First-principles data

1. W7Nb (space group Im-3m), constrained to the NbAg7 lattice: LDA (VWN) density of states within about 0.2 eV of the Fermi energy 0.486 states/eV per atom
2. FeCoBi2O6 (space group R3): DFT (PBEsol) maximum local spin moment 3.643 μ_B
3. K5SnAs3 (space group P21/c), +1% biaxial strain in the (001) plane: mBJ calculated direct gap Eg,dir 1.800 eV
4. CoAgCaAs2 (space group I-4m2), -1.5% equibiaxial strain in (001): DFT (PBE) ε⊥ (normal to the (001) plane) 2.753 %
5. zinc-blende GaN (space group F-43m), +1.2% equibiaxial strain in (110): DFT (PBE) (remark: without LO-TO splitting) top zone-centre optical mode 510 cm-1; vs experiment: unstrained GaN (F-43m): highest zone-centre phonon = 552 cm⁻¹
6. NbTiHfN3 (space group P-3m1), P-3m1 chemical order, 33% hetero-pairs: DFT (PBEsol) V/N 10.4 Å3/atom
7. NbBiSr2O6 (space group P4/mmm): MACE-MPA-0 (machine-learned potential) (remark: without LO-TO splitting) top zone-centre optical mode 681 cm-1
8. HgBaS2 (space group R-3m): DFT (PBE) ΔHf -1.22 eV/atom
9. WS2 (space group P63/mmc), on the lattice of WSe2: DFT (PBEsol) calculated direct gap Eg,dir 1.361 eV; vs experiment: WS2 (P63/mmc): smallest direct gap = 1.97 eV (roughly, as the A exciton's energy, at an unstated temperature, by spectroscopic ellipsometry, on exfoliated multilayer flakes)
10. Al2GaSc2N5 (space group Imm2): DFT (PBE) calculated energy band gap 2.56 eV
11. AlAgSSe (space group Cc), +0.75% equibiaxial strain in (010): HSE06@PBE calculated direct gap Eg,dir 2.493 eV
12. GaIn2Sb3S9, two-dimensional structure: PW91 (remark: doubtful) CBM depth below vacuum 4.86 eV
13. PbHfSi4N8 (space group Pm), constrained to the HfGeSi4N8 lattice: r²SCAN+rVV10 calculated direct gap Eg,dir 1.633 eV
14. cubic SrRuO3 (space group Pm-3m): DFT (PBEsol) density of states within about 0.2 eV of the Fermi energy 0.609 states/eV per atom, spin polarization near the Fermi level 9.66 %, maximum local spin moment 0.925 μ_B; vs experiment: SrRuO3 (Pnma): ordered moment = 1.4 μB (for Ru, neutron powder diffraction)
15. VTiSi4 (space group F222), under biaxial strain of +2% in the (100) plane, other dimensions fixed: DFT (PBEsol) density of states within about 0.2 eV of the Fermi energy 0.362 states/eV per atom, strain energy Es 13.76 meV/atom, avg. in-plane stress (+ = tension) 7.889 GPa
16. Zn7S4Se3 (space group R3m): r2SCAN meta-GGA density 4.676 g/cm^3, mean nearest-neighbour distance 2.361 Å, a-axis lattice constant 3.893 Å, unit-cell parameter c 66.78 Å, Zn-site bond length averaged over the 4 nearest neighbours 2.385 Å